Within HSE06, Ti3ZrO8 (space group C222) is found to have a clamped-ion dielectric permittivity ε(∞) of 4.89, a wavenumber of the lowest optical phonon at the Γ point of 53 1/cm and a highest optical phonon frequency for q → 0 including the nonanalytic term of 872 1/cm.
CaAlO(BO3) (space group Ccc2) was studied in r²SCAN, where its clamped-ion dielectric permittivity ε(∞) equals 2.55, its wavenumber of the lowest optical phonon at the Γ point equals 83 1/cm and its highest optical phonon frequency for q → 0 including the nonanalytic term equals 1389 1/cm.
Li2YScCO2 (space group R3m) was studied in r²SCAN, where its clamped-ion dielectric permittivity ε(∞) equals 8.11, its wavenumber of the lowest optical phonon at the Γ point equals 147 1/cm, its highest optical phonon frequency for q → 0 including the nonanalytic term equals 696 1/cm, its frequency of the softest polar mode equals 147 1/cm and its static birefringence equals 4.24.
Within r²SCAN, Ta3Y2LaO12 (space group C2/c) is found to have a clamped-ion dielectric permittivity ε(∞) of 4.30, a wavenumber of the lowest optical phonon at the Γ point of 48 1/cm, a highest optical phonon frequency for q → 0 including the nonanalytic term of 832 1/cm, a frequency of the softest polar mode of 53 1/cm and a static birefringence of 2.26.
Within r²SCAN0, K2Hf3O8 (space group P2_1/m) is found to have a clamped-ion dielectric permittivity ε(∞) of 3.06, a wavenumber of the lowest optical phonon at the Γ point of 64 1/cm and a highest optical phonon frequency for q → 0 including the nonanalytic term of 1012 1/cm.
Within r²SCAN, GaLiB2O5 (space group Ima2) is found to have a clamped-ion dielectric permittivity ε(∞) of 3.12, a wavenumber of the lowest optical phonon at the Γ point of 152 1/cm and a highest optical phonon frequency for q → 0 including the nonanalytic term of 1511 1/cm.
Experimentally, MgSiO3 (Pbca) has an electronic permittivity of 2.76 (along a, 60 K, polarised infrared reflectance). MgSiO3 (space group Pbcn) was studied in r²SCAN, where its clamped-ion dielectric permittivity ε(∞) equals 2.68, its wavenumber of the softest optical phonon equals 78 1/cm, its highest optical phonon frequency for q → 0 including the nonanalytic term equals 1158 1/cm and its 1/ε∞ − 1/ε_0 equals 0.222.
Within r²SCAN, Mo6ZrO20 (space group P-1) is found to have a clamped-ion dielectric permittivity ε(∞) of 4.71, a wavenumber of the lowest optical phonon at the Γ point of 30 1/cm, a highest optical phonon frequency for q → 0 including the nonanalytic term of 1024 1/cm and an out-of-plane static dielectric constant of 17.51.
Within r²SCAN+U, VTaO5 (space group P4/n) is found to have a clamped-ion dielectric permittivity ε(∞) of 5.04.
TiTaVO6 (space group P-421m) was studied in HSE06, on the structure from r²SCAN, where its clamped-ion dielectric permittivity ε(∞) equals 5.49.
Within r²SCANh, Ge7Si (space group P-43m) is found to have a clamped-ion dielectric permittivity ε(∞) of 14.40, a wavenumber of the lowest optical phonon at the Γ point of 86 1/cm and a highest optical phonon frequency for q → 0 including the nonanalytic term of 394 1/cm.
Na4C3N4 (space group I-42d) was studied in r²SCAN, where its clamped-ion dielectric permittivity ε(∞) equals 2.40, its wavenumber of the softest optical phonon equals -54 1/cm and its highest optical phonon frequency for q → 0 including the nonanalytic term equals 2138 1/cm.
Within r²SCAN, thortveitite (Sc2Si2O7) is found to have a clamped-ion dielectric permittivity ε(∞) of 3.33, a wavenumber of the lowest optical phonon at the Γ point of 139 1/cm and a highest optical phonon frequency for q → 0 including the nonanalytic term of 1226 1/cm.
TiCuF6 (space group P2/c) was studied in HSE06, on the structure from r²SCAN+U+rVV10, where its clamped-ion dielectric permittivity ε(∞) equals 2.57.
Within r²SCAN+U, VRhSr2O6 (space group I4/m) is found to have a clamped-ion dielectric permittivity ε(∞) of 10.63, a wavenumber of the softest optical phonon of 5 1/cm, a highest optical phonon frequency for q → 0 including the nonanalytic term of 777 1/cm, a largest principal refractive index of 3.27 and a largest principal Born effective charge of V of 11.22 e.
Measurements on Bi12SiO20 (I23) find an electronic permittivity of 5.7 (long-wavelength limit of the refractive index squared). sillenite Bi12SiO20 was studied in r²SCANh, where its clamped-ion dielectric permittivity ε(∞) equals 5.34, its wavenumber of the lowest optical phonon at the Γ point equals 40 1/cm and its highest optical phonon frequency for q → 0 including the nonanalytic term equals 862 1/cm.
Al2AgLiNa4F12 (space group R3) was studied in r²SCAN, where its clamped-ion dielectric permittivity ε(∞) equals 2.01, its wavenumber of the lowest optical phonon at the Γ point equals 55 1/cm, its highest optical phonon frequency for q → 0 including the nonanalytic term equals 676 1/cm and its average frequency ω_avg of the polar lattice vibrations equals 104 1/cm.
Within r²SCAN, Tc2Mo4SnSe8 (space group P-1) is found to have a clamped-ion dielectric permittivity ε(∞) of 18.23.
NbVO4 (space group I41md) was studied in HSE06, on the structure from r²SCAN, where its clamped-ion dielectric permittivity ε(∞) equals 5.73.
Within r²SCAN, TaOBr3 (space group C2/m) is found to have a clamped-ion dielectric permittivity ε(∞) of 4.11, a wavenumber of the lowest optical phonon at the Γ point of 26 1/cm, a highest optical phonon frequency for q → 0 including the nonanalytic term of 761 1/cm and an average frequency ω_avg of the polar lattice vibrations of 56 1/cm.
ilmenite-type TiZnO3 (space group R-3) was studied in r²SCANh, where its clamped-ion dielectric permittivity ε(∞) equals 4.94, its wavenumber of the lowest optical phonon at the Γ point equals 140 1/cm and its highest optical phonon frequency for q → 0 including the nonanalytic term equals 786 1/cm.
Ba2LaAgTi4O12 (space group I4/mmm) was studied in HSE06, where its clamped-ion dielectric permittivity ε(∞) equals 5.56, its wavenumber of the lowest optical phonon at the Γ point equals -174 1/cm and its highest optical phonon frequency for q → 0 including the nonanalytic term equals 779 1/cm.
Al3MgSiP5 (space group P2_1) was studied in r²SCAN, where its clamped-ion dielectric permittivity ε(∞) equals 7.52, its wavenumber of the lowest optical phonon at the Γ point equals 75 1/cm, its highest optical phonon frequency for q → 0 including the nonanalytic term equals 517 1/cm and its average frequency ω_avg of the polar lattice vibrations equals 417 1/cm.
Measurements on TiBaO3 (P4mm) find an electronic permittivity of 5.8 (from n squared). rhombohedral TiBaO3 was studied in r²SCAN, where its clamped-ion dielectric permittivity ε(∞) equals 5.23, its wavenumber of the lowest optical phonon at the Γ point equals 170 1/cm and its highest optical phonon frequency for q → 0 including the nonanalytic term equals 710 1/cm.